The (100) surface of Cu3Al (Pmmn) (4.2 Å film) was studied in PBEsol+D3(BJ) (remark: doubtful: it includes the strain energy of another functional's geometry), where its surface energy equals 2.2 J/m².
VTiO4 (Pc, monoclinic) was studied in r2SCAN (remark: doubtful: it includes the strain energy of another functional's geometry), where its formation enthalpy equals -2.9 eV atom⁻¹.
Within LDA, a sheet of WS2 (P63/mmc) (1 layer) is found to have a VBM depth below vacuum of 5.9 eV. When WS2 (R3m) is measured, the ionisation energy is 5.74 eV (film, 1 layer).
Within RPBE+D3, the (110) face of MgO (film thickness 7.4 Å) is found to have an electron affinity χ of 2.5 eV. Experiment gives MgO (Fm-3m) an electron affinity of 1 eV.
A neutral N-site vacancy (VN) (site 6 of 6) in InSc2La3N6 (P3m1, trigonal) (36 atoms per supercell) was studied in PBE, where its largest atomic spin magnetic moment equals 0.054 Bohr magnetons.
Within PBEsol, a Te-for-Cl substitution (TeCl) in a sheet of PbCl2 (dopant: Te, 7.14%) (remark: doubtful) is found to have a work function φ of 6.5 eV.
Within PBEsol, In2O3 (C2/m, monoclinic) is found to have a volume of 13 Å3/atom. In the lab, In2O3 (R-3c) shows a volume of 12.61 Å³/atom (diffraction).
NbSbO5 (Cc) was studied in PBE, where its formation enthalpy equals -2.0 eV atom⁻¹.
VSn2S3Se3 (Cm) was studied in PBE+D3(BJ), where its lattice parameter a equals 19.48 Å, its unit-cell parameter b equals 3.601 Å, its cell parameter along the c axis equals 5.756 Å, its density equals 5.116 g/cm^3, its mean NN distance equals 2.498 Å and its conventional unit cell angle β equals 91.92 degrees.
Within PBE, the (0001) face of Mo3NaSe3 (P63/m, hexagonal) (film thickness 8.9 Å) (remark: doubtful: it includes the strain energy of another functional's geometry) is found to have a surface energy of 0.9 J/m².
Within SevenNet-l3i5 (machine-learned potential), B3 AlP is found to have a volume of 21 Å3/atom.
A S-for-F substitution (SF) in fluorite CaF2 (1 out of 16) was studied in optB88-vdW, where its calculated largest spacing between adjacent energy levels near the Fermi level equals 4.932 eV and its calculated E_gap (HOMO-LUMO) equals 0.000 eV. Measurements on undoped CaF2 (Fm-3m) find a band gap of 12.5 eV.
Within r2SCAN, AlInPAs (R3m, rhombohedral) is found to have a calculated min. direct gap of 1.129 eV.
A vanadium-for-Ti substitution (6-fold site) in Ti2SrBaO6 (P4mm, tetragonal) (1 out of 6) was studied in AM05 (remark: doubtful: it includes the strain energy of another functional's geometry), where its energy of substitution equals 2.4 eV.
Within revPBE, the (110) face of B2 AlRu (Pm-3m, cubic) (film thickness 12.6 Å) (remark: doubtful: it includes the strain energy of another functional's geometry) is found to have a surface energy of 2.1 J/m².
Sn2GeC (P-4m2, tetragonal) was studied in PBE, where its density equals 5.946 g/cm^3, its mean NN distance equals 2.381 Å, its average distance from C to its 4 nearest neighbors equals 2.309 Å and its average distance from Ge to its 4 nearest neighbors equals 2.597 Å.